Crystal	Symmetry	Case	Theory	Remark	Result	lab value
FeSe	-	sheet	DFT-LDA	doubtful; without LO-TO splitting	top optical phonon 358 cm⁻¹	-
NaLiBa6N2	No. 187	-	RPBE	-	energy of formation -0.36 eV per atom	-
Bi4Ti3O12	No. 12	at a pressure of 8 GPa	DFT (PBE)	-	lattice constant a 5.423 Å; lattice constant b 5.366 Å; lattice constant c 16.32 Å; density 8.285 g/cm³; mean distance to the nearest neighbour 1.997 Å; shortest distance from O to its first shell of neighbours 1.764 Å	Bi4Ti3O12 (orthorhombic, Aea2) at ambient pressure: density 7.85 g/cm³
Cd3ZnSe4	Cm	-	DFT-LDA	-	mean electron mass 0.05 electron masses	-
NiBr2	No. 166	ε_biax = +2.4% in the (0001) plane	DFT (PBE)	-	net moment 0.67 μB per atom	-
MgFeO2	No. 123	-	SevenNet-l3i5 (machine-learned potential)	-	elastic constant C11 255.7 GPa; elastic constant C12 158.0 GPa; elastic constant C13 -6.93 GPa; elastic constant C33 217.8 GPa; elastic constant C44 -13.66 GPa	-
Ir7Pt	Cmmm	-	r2SCAN meta-GGA	-	density of states within about 0.2 eV of the Fermi level 0.966 states/eV per atom	-
SrHfCu10	No. 191	-	SevenNet-l3i5 (machine-learned potential)	-	energy of formation -0.03 eV per atom	-
GaAlP2	P-4m2	at 1.5 GPa	DFT (PBE)	-	volume 20.5 Å³ per atom	-
Ge3N4	No. 220	-	HSE06 hybrid DFT	-	computed smallest direct gap 3.119 eV	-
PbGe7	No. 121	-	MACE-MPA-0 (machine-learned potential)	without LO-TO splitting	top optical phonon 250 cm⁻¹	-
ordered CdS0.5Se0.5	No. 160	-	HSE03	-	computed band gap 1.49 eV	-
zinc-blende GaSb	F-43m	-	r2SCAN meta-GGA	without LO-TO splitting	top optical phonon 224 cm⁻¹	highest zone-centre phonon 226 cm⁻¹ (by Raman scattering, on a bulk sample)
EuIrGe3	No. 107	-	DFT (PBEsol)	-	density 9.695 g/cm³; mean distance to the nearest neighbour 2.565 Å; lattice constant a 4.388 Å; lattice constant c 10.00 Å; mean distance from the Eu site to its 17 nearest neighbours 3.340 Å	a = 4.43, c = 10.041 Å (tetragonal BaNiSn3-type, powder XRD)
HfZr3S8	Pmmm	-	r2SCAN meta-GGA	-	density of states within about 0.4 eV of the Fermi level 0.118 states/eV per atom	-
CoIrSi2	No. 4	-	DFT (PBEsol)	-	energy of formation -0.67 eV per atom	-
Nb2VRe	No. 10	under uniaxial strain of +2% in the [010] direction, other dimensions fixed	LDA (VWN)	-	density of states within about 0.2 eV of the Fermi level 0.777 states/eV per atom; mean Fermi velocity 4.899 10⁵ m/s	-
Fe11Ni	No. 187	lattice parameters set to Ru11Ni values	DFT (PBE)	-	net moment 2.56 μB per atom	-
SnO	No. 31	[001] axis strained uniaxially by +1%	PET-OMat-S+D3(BJ) (machine-learned potential)	without LO-TO splitting	top optical phonon 467 cm⁻¹	-
Li3Cl2Br	No. 187	-	MS2	-	hole mass (harmonic mean over directions) 0.858 m_e	-
KMgAs	P4/nmm	-3% biaxial strain in the (100) plane	PET-OMAD-S (machine-learned potential)	-	energy relative to the unstrained cell 10.16 meV/atom; mean in-plane stress, positive in tension -2.164 GPa	-
ordered Hf0.5Ti0.5S2	No. 164	ε_biax = +2% in the (0001) plane	HSE06 hybrid DFT	-	computed band gap 1.09 eV	-
CdMg2CuO4	No. 6	-	DFT (PBEsol)	-	density 4.710 g/cm³; mean distance to the nearest neighbour 1.984 Å; lattice constant a 5.155 Å; lattice constant b 3.339 Å; lattice constant c 5.911 Å; β of the conventional cell 91.05 °	-
MoB2	No. 194	-	DFT (PBE)	-	volume 9.6 Å³ per atom	MoB2 (P6/mmm): volume 8.36 Å³/atom (diffraction)
InAlPAs	No. 156	-	PET-OMAD-S (machine-learned potential)	-	volume 24.1 Å³ per atom	-
MnZnTe2	Cm	+1.5% biaxial strain in the (010) plane	DFT (PBE)	-	net moment 0.00 μB per atom	-
NaAg4Cl5	No. 12	-	GFN1-xTB (tight binding)	doubtful	hole mass (harmonic mean over directions) 1.627 m_e	-
SrHfC4	No. 12	-	DFT (PBEsol)	-	bulk modulus 114 GPa	-
Cr2As2O7	C2/m	-	PBE+U	-	energy of formation -1.82 eV per atom	-
InGaAlN3	Cm	+1% uniaxial strain along [100]	DFT (PBE)	doubtful	hole mass (harmonic mean over directions) 0.455 m_e	-
LuLaRu6Si4	P6/mmm	at 1.5 GPa	r2SCAN meta-GGA	-	change in volume -0.767 %	-
CeLaTa2Se2	No. 99	-	SevenNet-l3i5 (machine-learned potential)	-	lowest optical phonon at the zone centre (negative if imaginary) 28.34 cm⁻¹	-